Benchmark for (NH4)4P2O7 (C2/c)

Volume: calculated: r2SCAN+rVV10 8.56 Å³/atom | expt.: 8.68 Å³/atom (diffraction)
Density: calculated: r2SCAN+rVV10 1.65 g/cm³ | expt.: 1.61 g/cm³